{"compound": "W3AgS3 (tungsten silver sulfide)", "space_group": "P63/m", "method": "GFN1-xTB (tight binding)", "remark": "without LO-TO splitting", "highest phonon wavenumber at q = 0 (without LO–TO splitting) [cm-1]": 350}
{"compound": "CuAlTe2 (copper aluminum telluride)", "space_group": "P3m1", "system": "-0.5% (0001) biaxial strain", "method": "PET-MAD-S 1.6+D3(BJ) (machine-learned potential)", "remark": "without LO-TO splitting", "highest phonon wavenumber at q = 0 (without LO–TO splitting) [cm-1]": 383}
{"compound": "3C-SiC", "space_group": "F-43m", "system": "(001)-plane biaxial strain: -3%, cell clamped out of plane", "method": "DFT (PBE)", "remark": "without LO-TO splitting", "highest phonon wavenumber at q = 0 (without LO–TO splitting) [cm-1]": 835, "measured": "unstrained SiC (3C (zinc blende), F-43m): highest zone-centre phonon 797.5 cm⁻¹ (292 K, FTIR reflectance)"}
{"compound": "In2SbAs", "space_group": "P-4m2", "method": "PET-OMAD-S (machine-learned potential)", "remark": "without LO-TO splitting", "highest phonon wavenumber at q = 0 (without LO–TO splitting) [cm-1]": 198}
{"compound": "ScLuSi2O7", "space_group": "C2", "method": "MACE-MPA-0 (machine-learned potential)", "remark": "without LO-TO splitting", "highest phonon wavenumber at q = 0 (without LO–TO splitting) [cm-1]": 1064}
{"compound": "zinc blende InN", "system": "-3% (001) biaxial strain", "method": "DFT (PBE)", "remark": "without LO-TO splitting", "highest phonon wavenumber at q = 0 (without LO–TO splitting) [cm-1]": 466, "measured": "InN (F-43m): highest zone-centre phonon 457 cm⁻¹ (film, Raman scattering)"}
{"compound": "Ni3PdIn2 intermetallic", "space_group": "I4mm", "method": "SevenNet-0 (machine-learned potential)", "remark": "without LO-TO splitting", "highest phonon wavenumber at q = 0 (without LO–TO splitting) [cm-1]": 208}
{"compound": "ZnSnPAs", "space_group": "Pmm2", "method": "rev-vdW-DF2", "remark": "without LO-TO splitting", "highest phonon wavenumber at q = 0 (without LO–TO splitting) [cm-1]": 301}
{"compound": "B2 ZrRu", "method": "DFT (PBEsol)", "remark": "without LO-TO splitting", "highest phonon wavenumber at q = 0 (without LO–TO splitting) [cm-1]": 192}
{"compound": "SnSi7C8", "space_group": "P3m1", "method": "GFN1-xTB (tight binding)", "remark": "without LO-TO splitting", "highest phonon wavenumber at q = 0 (without LO–TO splitting) [cm-1]": 870}
{"compound": "tetragonal HfO2", "method": "DFT (r2SCAN)", "remark": "without LO-TO splitting", "highest phonon wavenumber at q = 0 (without LO–TO splitting) [cm-1]": 676, "measured": "HfO2 (P21/c): highest zone-centre phonon 773 cm⁻¹ (Raman scattering)"}
{"compound": "Ta5VC6", "space_group": "P-3m1", "method": "PET-MAD-S 1.6 (machine-learned potential)", "remark": "without LO-TO splitting", "highest phonon wavenumber at q = 0 (without LO–TO splitting) [cm-1]": 656}
{"compound": "Sc3AlO6", "space_group": "R3", "method": "RPBE", "remark": "without LO-TO splitting", "highest phonon wavenumber at q = 0 (without LO–TO splitting) [cm-1]": 636}
{"compound": "WSSe", "system": "sheet, -1.5% biaxial strain in its plane", "method": "DFT (PBEsol)", "remark": "without LO-TO splitting", "highest phonon wavenumber at q = 0 (without LO–TO splitting) [cm-1]": 424}
{"compound": "In2PAs", "space_group": "P-4m2", "system": "at 0.5 GPa", "method": "GFN1-xTB (tight binding)", "remark": "without LO-TO splitting", "highest phonon wavenumber at q = 0 (without LO–TO splitting) [cm-1]": 331}
{"compound": "Ga2BAs3", "space_group": "P3m1", "system": "-1% (0001) biaxial strain", "method": "DFT (PBE)", "remark": "without LO-TO splitting", "highest phonon wavenumber at q = 0 (without LO–TO splitting) [cm-1]": 609}
{"compound": "Zn2HgS2Se", "space_group": "P3m1", "method": "PET-OMat-S (machine-learned potential)", "remark": "without LO-TO splitting", "highest phonon wavenumber at q = 0 (without LO–TO splitting) [cm-1]": 306}
{"compound": "Al2AsSb", "space_group": "P3m1", "system": "(0001)-plane biaxial strain: -3%, cell clamped out of plane", "method": "DFT (PBEsol)", "remark": "without LO-TO splitting", "highest phonon wavenumber at q = 0 (without LO–TO splitting) [cm-1]": 391}
{"compound": "Sb2O3", "space_group": "P-3m1", "method": "DFT (PBEsol)", "remark": "without LO-TO splitting", "highest phonon wavenumber at q = 0 (without LO–TO splitting) [cm-1]": 446, "measured": "Sb2O3 (Pccn): highest zone-centre phonon 683.3 cm⁻¹ (powder, Raman)"}
{"compound": "LaIr3Ge2", "space_group": "P6/mmm", "method": "PET-MAD-S 1.6 (machine-learned potential)", "remark": "without LO-TO splitting", "highest phonon wavenumber at q = 0 (without LO–TO splitting) [cm-1]": 249}
{"compound": "zinc-blende ZnS", "space_group": "F-43m", "system": "-2.4% uniaxial strain along [110]", "method": "DFT (PBE)", "remark": "without LO-TO splitting", "highest phonon wavenumber at q = 0 (without LO–TO splitting) [cm-1]": 268, "measured": "unstrained ZnS (F-43m): highest zone-centre phonon 277.5 cm⁻¹ (16 K, Raman scattering)"}
{"compound": "HfZrTiN3 (hafnium zirconium titanium nitride)", "space_group": "I4mm", "method": "MACE-MPA-0 (machine-learned potential)", "remark": "without LO-TO splitting", "highest phonon wavenumber at q = 0 (without LO–TO splitting) [cm-1]": 556}
{"compound": "CoCu", "space_group": "P-6m2", "method": "MEAM (force field)", "remark": "without LO-TO splitting", "highest phonon wavenumber at q = 0 (without LO–TO splitting) [cm-1]": 230}
{"compound": "PbSe (lead selenide)", "system": "2D sheet", "method": "DFT (r2SCAN)", "remark": "without LO-TO splitting", "highest phonon wavenumber at q = 0 (without LO–TO splitting) [cm-1]": 202}
{"compound": "In3PAs2", "space_group": "Imm2", "method": "DFT (LDA)", "remark": "without LO-TO splitting", "highest phonon wavenumber at q = 0 (without LO–TO splitting) [cm-1]": 315}
{"compound": "FeMn2Ni", "space_group": "P4/mmm", "method": "PET-OMat-S (machine-learned potential)", "remark": "not the ground state; without LO-TO splitting", "highest phonon wavenumber at q = 0 (without LO–TO splitting) [cm-1]": 274}
{"compound": "Mo2S3Se", "space_group": "P3m1", "method": "PBE+D3(BJ)", "remark": "without LO-TO splitting", "highest phonon wavenumber at q = 0 (without LO–TO splitting) [cm-1]": 461}
{"compound": "rock salt CdS", "system": "+4.5% (001) biaxial strain", "method": "DFT (r2SCAN)", "remark": "without LO-TO splitting", "highest phonon wavenumber at q = 0 (without LO–TO splitting) [cm-1]": 211, "measured": "CdS (F-43m): highest zone-centre phonon 246 cm⁻¹ (film, 4.1 nm, 100 K, in situ resonant Raman)"}
{"compound": "rock salt CaO", "space_group": "Fm-3m", "system": "P = 6 GPa", "method": "PBE+D3(BJ)", "remark": "without LO-TO splitting", "highest phonon wavenumber at q = 0 (without LO–TO splitting) [cm-1]": 322, "measured": "CaO (Fm-3m) at ambient pressure: highest zone-centre phonon 295 cm⁻¹ (infrared dielectric response)"}
{"compound": "AlB2 (aluminum boride)", "space_group": "P6/mmm", "system": "+0.75% (10-10) biaxial strain", "method": "PET-OMAD-S (machine-learned potential)", "remark": "without LO-TO splitting", "highest phonon wavenumber at q = 0 (without LO–TO splitting) [cm-1]": 937, "measured": "unstrained AlB2 (hexagonal AlB2-type, P6/mmm): highest zone-centre phonon 980 cm⁻¹ (Raman scattering)"}
{"compound": "Heusler InMnNi2", "method": "DFT (PBE)", "remark": "without LO-TO splitting", "highest phonon wavenumber at q = 0 (without LO–TO splitting) [cm-1]": 216}
{"compound": "Ni2MgGe (nickel magnesium germanide)", "space_group": "Fm-3m", "method": "DFT (PBE)", "remark": "doubtful; without LO-TO splitting", "highest phonon wavenumber at q = 0 (without LO–TO splitting) [cm-1]": 332}